DFT results

- MgAg₂SnS₄ in P4̄2m, No. 111, -3% biaxial strain in the (001) plane: HSE a-axis length 5.493 Å, lattice parameter c 6.240 Å, mass density 4.296 g/cm3, avg. NN distance rNN 2.448 Å, shortest S–X distance (X in the first shell) 2.404 Å, longest S–neighbour distance in the first coordination sphere 2.565 Å
- rutile hafnium(IV) oxide: r²SCAN (remark: doubtful) a-axis length 4.838 Å, mass density 9.274 g/cm3 [experiment: HfO2 (phase not stated): density = 10.2 g/cm³]
- Ag4CuIn in P3m1: GGA-PBEsol a-axis length 2.928 Å, lattice parameter c 13.57 Å, mass density 10.05 g/cm3, avg. NN distance rNN 2.773 Å
- AlBNP in P3m1, No. 156, at 5 GPa: r²SCAN a-axis length 3.130 Å, lattice parameter c 5.257 Å, mass density 3.083 g/cm3, avg. NN distance rNN 1.759 Å, shortest P–X distance (X in the first shell) 1.956 Å, longest P–neighbour distance in the first coordination sphere 1.956 Å
- Zr₅TiN₆ in P3̄m1, No. 164: r²SCAN a-axis length 3.208 Å, lattice parameter c 15.68 Å, mass density 6.989 g/cm3, avg. NN distance rNN 2.258 Å
- NiAs-type AlAs in P63/mmc, -1% uniaxial strain along [0001]: r²SCAN a-axis length 3.770 Å, lattice parameter c 5.843 Å, mass density 4.705 g/cm3, avg. NN distance rNN 2.621 Å, shortest Al–X distance (X in the first shell) 2.621 Å, longest Al–neighbour distance in the first coordination sphere 2.621 Å [experiment: unstrained AlAs (F-43m): density = 3.7 g/cm³]
- CdSiPBi in I2₁2₁2₁, No. 24, +2.4% uniaxial strain along [010]: r²SCAN a-axis length 5.836 Å, lattice constant b 6.405 Å, lattice parameter c 11.50 Å, mass density 5.880 g/cm3, avg. NN distance rNN 2.482 Å, shortest Cd–X distance (X in the first shell) 2.668 Å
- AgAlO2 in P63/mmc, +1.5% uniaxial strain along [1-100]: r²SCAN a-axis length 2.909 Å, lattice parameter c 12.23 Å, mass density 6.238 g/cm3, avg. NN distance rNN 1.964 Å, shortest Al–X distance (X in the first shell) 1.915 Å, longest Al–neighbour distance in the first coordination sphere 1.938 Å [experiment: unstrained AgAlO2 (P63/mmc): a = 2.896, c = 12.219 Å (diffraction)]
- PbTe₂ in I4/mcm, No. 140: r²SCAN a-axis length 7.051 Å, lattice parameter c 8.159 Å, mass density 7.572 g/cm3, avg. NN distance rNN 2.988 Å, shortest Pb–X distance (X in the first shell) 3.405 Å, longest Pb–neighbour distance in the first coordination sphere 3.405 Å
- ordered Sn₀.₄Si₀.₁Ge₀.₅ in Imm2, No. 44, -3% biaxial strain in the (010) plane: r²SCAN a-axis length 4.109 Å, lattice constant b 4.343 Å, lattice parameter c 29.30 Å, mass density 5.502 g/cm3, avg. NN distance rNN 2.525 Å, shortest Si–X distance (X in the first shell) 2.427 Å
- Sn₄Ge₇Si in P3m1, No. 156, -1% biaxial strain in the (0001) plane: r²SCAN a-axis length 4.144 Å, lattice parameter c 21.03 Å, mass density 5.370 g/cm3, avg. NN distance rNN 2.538 Å, shortest Sn–X distance (X in the first shell) 2.585 Å, longest Sn–neighbour distance in the first coordination sphere 2.730 Å
- ordered AlAs₀.₂Sb₀.₈ in Imm2, No. 44: r²SCAN a-axis length 4.303 Å, lattice constant b 21.52 Å, lattice parameter c 6.071 Å, mass density 4.117 g/cm3, avg. NN distance rNN 2.593 Å, shortest Sb–X distance (X in the first shell) 2.657 Å
- AgCd2GaTe4 in I-42m, +0.5% biaxial strain in the (001) plane: HSE a-axis length 6.508 Å, lattice parameter c 12.55 Å, mass density 5.704 g/cm3, avg. NN distance rNN 2.716 Å, shortest Ag–X distance (X in the first shell) 2.830 Å, longest Ag–neighbour distance in the first coordination sphere 2.830 Å
- In3GaP2Sb2 in Cm, at 1 GPa: r²SCAN a-axis length 14.30 Å, lattice constant b 4.286 Å, lattice parameter c 7.466 Å, mass density 5.308 g/cm3, avg. NN distance rNN 2.548 Å, shortest In–X distance (X in the first shell) 2.518 Å
- Ti2ZrS3Se3 in P3m1, at 2 GPa: r²SCAN+D3(BJ) a-axis length 3.530 Å, lattice parameter c 17.17 Å, mass density 4.659 g/cm3, avg. NN distance rNN 2.513 Å, mean distance between the titanium site and the 6 closest atoms 2.490 Å
- CoPdAg₂In in P3m1, No. 156, +2.4% biaxial strain in the (0001) plane: r²SCAN a-axis length 4.388 Å, lattice parameter c 5.612 Å, mass density 8.798 g/cm3, avg. NN distance rNN 2.707 Å, shortest In–X distance (X in the first shell) 2.802 Å, longest In–neighbour distance in the first coordination sphere 3.185 Å
- Y₂RhAgAl₄ in Amm2, No. 38: r²SCAN a-axis length 6.948 Å, lattice constant b 4.285 Å, lattice parameter c 10.33 Å, mass density 5.362 g/cm3, avg. NN distance rNN 2.665 Å
- CsO in Cmce, +0.75% uniaxial strain along [010]: r²SCAN a-axis length 7.547 Å, lattice constant b 7.764 Å, lattice parameter c 7.193 Å, mass density 4.693 g/cm3, avg. NN distance rNN 2.229 Å, shortest O–X distance (X in the first shell) 1.494 Å [experiment: unstrained CsO (Immm): density = 4.74 g/cm³ (powder, X-ray density)]
- Ga4Al2N4SbP in Cm, +1.5% biaxial strain in the (100) plane: r²SCAN a-axis length 5.969 Å, lattice constant b 10.53 Å, lattice parameter c 6.077 Å, mass density 5.007 g/cm3, avg. NN distance rNN 2.039 Å, shortest N–X distance (X in the first shell) 1.924 Å
- ordered SrCd₂Al₀.₅In₀.₅Si in C2, No. 5, at 0.5 GPa: r²SCAN a-axis length 6.334 Å, lattice constant b 11.83 Å, lattice parameter c 6.320 Å, mass density 5.773 g/cm3, avg. NN distance rNN 2.805 Å, shortest In–X distance (X in the first shell) 2.828 Å
- bismuth oxyselenide (Bi₂O₂Se) in I4/mmm, No. 139: HSE a-axis length 3.876 Å, lattice parameter c 12.24 Å, mass density 9.551 g/cm3, avg. NN distance rNN 2.503 Å, average distance d_avg from Bi to the 4 nearest atoms 2.308 Å [experiment: a = 3.891, c = 12.213 Å (diffraction)]
- Ti₆Nb₄CoPd in I4/mmm, No. 139, +0.5% biaxial strain in the (110) plane: GGA-PBEsol a-axis length 4.416 Å, lattice parameter c 19.53 Å, mass density 7.188 g/cm3, avg. NN distance rNN 2.721 Å, shortest Pd–X distance (X in the first shell) 2.671 Å, longest Pd–neighbour distance in the first coordination sphere 2.671 Å
- CdPbBi₂ in I4̄2d, No. 122: r²SCAN a-axis length 6.826 Å, lattice parameter c 13.68 Å, mass density 7.686 g/cm3, avg. NN distance rNN 2.931 Å
- MgSbSe₂Br in C2/m, No. 12: HSE a-axis length 13.33 Å, lattice constant b 3.934 Å, lattice parameter c 10.26 Å, mass density 4.743 g/cm3, avg. NN distance rNN 2.637 Å, angle β between the conventional lattice vectors a and c 90.06 °
- RuPdO₄ in Cmmm, No. 65: r²SCAN a-axis length 6.333 Å, lattice constant b 6.381 Å, lattice parameter c 3.152 Å, mass density 7.080 g/cm3, avg. NN distance rNN 1.931 Å, average distance d_avg from Pd to the 6 nearest atoms 2.019 Å
- PbSnSeS in Pmm2, +2% biaxial strain in the (100) plane: r²SCAN a-axis length 4.154 Å, lattice constant b 6.142 Å, lattice parameter c 8.822 Å, mass density 6.448 g/cm3, avg. NN distance rNN 2.866 Å, shortest Sn–X distance (X in the first shell) 2.707 Å
- Pb7S2Se2Te3 in R-3m: r²SCAN a-axis length 4.435 Å, lattice parameter c 75.92 Å, mass density 7.916 g/cm3, avg. NN distance rNN 3.101 Å
- Co₂PdSn₄ in R3̄m, No. 166, +2.25% biaxial strain in the (0001) plane: r²SCAN a-axis length 4.173 Å, lattice parameter c 26.85 Å, mass density 8.603 g/cm3, avg. NN distance rNN 2.631 Å, shortest Pd–X distance (X in the first shell) 2.644 Å, longest Pd–neighbour distance in the first coordination sphere 2.795 Å
- Sr₃PbO₄ in Amm2, No. 38, +3% biaxial strain in the (100) plane: r²SCAN a-axis length 5.056 Å, lattice constant b 7.629 Å, lattice parameter c 7.534 Å, mass density 6.103 g/cm3, avg. NN distance rNN 2.439 Å, shortest Pb–X distance (X in the first shell) 2.274 Å
- CdPdAu6 in I4/mmm, at 6 GPa: r²SCAN a-axis length 4.031 Å, lattice parameter c 16.50 Å, mass density 17.35 g/cm3, avg. NN distance rNN 2.851 Å, shortest Cd–X distance (X in the first shell) 2.851 Å, longest Cd–neighbour distance in the first coordination sphere 2.864 Å
- Sc₃AsS₂Se₄ in Cm, No. 8, +2.25% uniaxial strain along [010]: r²SCAN+D3(BJ) a-axis length 18.51 Å, lattice constant b 3.828 Å, lattice parameter c 6.525 Å, mass density 4.269 g/cm3, avg. NN distance rNN 2.542 Å, shortest As–X distance (X in the first shell) 2.411 Å
- Ti₄SnPN₂ in P6̄m2, No. 187: r²SCAN a-axis length 3.135 Å, lattice parameter c 12.45 Å, mass density 5.785 g/cm3, avg. NN distance rNN 2.264 Å